In6PSb5 (space group C222, #21) (under 1.5 GPa) was studied in r²SCANh, where its mean atomic volume equals 32 Å³ per atom.
Measurements on unstrained Li2O (antifluorite, Fm-3m) find a highest zone-centre phonon of 520 cm⁻¹ (powder, Raman spectroscopy). Li2O (space group P42/mnm) (+1% biaxial strain in the (001) plane) was studied in DFT-PBEsol (remark: without LO-TO splitting), where its maximum zone-center phonon frequency (no LO-TO splitting) equals 684 cm⁻¹.
Within DFT (LDA), TiMoGe2Si2 (space group Amm2, #38) (uniaxial strain ε = -2% along [001]) is found to have a mean atomic volume of 14 Å³ per atom.
ordered MgAl0.5Ga1.5O4 (space group R-3m, #166) was studied in DFT-PBEsol, where its calculated bandgap equals 3.5 eV.
Within DFT-PBEsol, BaSr2CaTa2O9 (space group P-3m1) is found to have an average electronic part of the relative permittivity of 4.480, a long-wavelength index of refraction (isotropic average) of 2.117 and a birefringence (n_e − n_o) of -0.039.
Within DFT (LDA), NbAuIn2 (space group P4/mmm, #123) (at the lattice parameters of NbCuIn2) is found to have a DOS within ~0.2 eV of E_F of 0.357 states/eV per atom and an average band velocity magnitude at E_F of 4.688 10⁵ m/s.
Within DFT-r2SCAN, BN (space group F-43m) (+4.5% shear strain between [110] and [001]) is found to have a minimum optical phonon frequency ω_min at the Γ point (imaginary modes negative) of 973.7 cm⁻¹.
Within DFT (LDA), CsTl2I3 (space group P-3m1, #164) is found to have a mean atomic volume of 42 Å³ per atom.